First-principles data

Sc5HfCu4 [P4/mmm]; PET-OMat-S (machine-learned potential); elastic stiffness c44: 51.40 GPa; νH: 0.305; isotropic aggregate VP: 4.737 km/s; transverse elastic wave velocity in the polycrystal: 2.510 km/s; elastic Debye temperature θD: 316.6 K
trigonal Mo2Se6Ti [P3m1, No. 156], strained +5.4% in shear between [1-100] and [11-20]; DFT-LDA (remark: doubtful: the average over energy may be far from the value at the Fermi level itself, and can even change the other way); average DOS within approximately ±0.2 eV of the Fermi level: 0.200 states/eV per atom
orthorhombic Al2Pu [Cmmm, No. 65]; optB86b-vdW (remark: doubtful: the average over energy may be far from the value at the Fermi level itself, and can even change the other way); average DOS within approximately ±0.4 eV of the Fermi level: 1.772 states/eV per atom
FrLiHgS2 [I-4m2]; DFT (PBEsol); bulk modulus K: 29 GPa
orthorhombic AgBaSe3Y [Cmcm, No. 63], biaxially strained by -2% in the (001) plane; r2SCAN meta-GGA; a: 4.188 angstrom; b lattice parameter: 13.93 angstrom; lattice parameter c: 10.87 angstrom; theoretical density: 5.979 g/cm^3; average distance from each atom to its closest neighbor: 2.755 angstrom; shortest center-to-vertex distance in the Ag coordination polyhedron: 2.607 angstrom [measured: AgBaSe3Y (Cmcm): a = 4.239 Å (single crystal, 115 K, single-crystal X-ray diffraction, on the paper's own axes)]
triclinic C6H12N2O4 [P-1, No. 2]; HSE06+D3; longest center-to-vertex distance in the N coordination polyhedron: 1.053 angstrom
rhombohedral CdFr4P2 [R-3m, No. 166]; PET-MAD-S 1.6 (machine-learned potential) (remark: without LO-TO splitting); highest optical phonon frequency at Γ: 340 cm^-1
tetragonal AlInMn2 [P4/mmm, No. 123]; HSE06 hybrid DFT; average DOS within approximately ±0.2 eV of the Fermi level: 0.341 states/eV per atom; spin polarisation of the electronic states near the Fermi level: -10.39 %; highest spin moment of any atom: 4.355 μ_B
rhombohedral As4Ga5P [R-3m, No. 166]; GFN1-xTB (tight binding); mean atomic volume: 19.4 Å³ per atom
trigonal S2Te4Ti3 [P3m1, No. 156]; rev-vdW-DF2; mean atomic volume: 24.2 Å³ per atom
AlBiSe [Cmc21]; DFT (PBEsol); calculated band-gap energy: 0.00 eV
Ti2Ru2CoCuAl2 [P-4m2], P-4m2 order with 67% unlike pairs; r2SCAN meta-GGA; a: 4.166 angstrom; lattice parameter c: 6.138 angstrom; theoretical density: 7.395 g/cm^3; average distance from each atom to its closest neighbor: 2.571 angstrom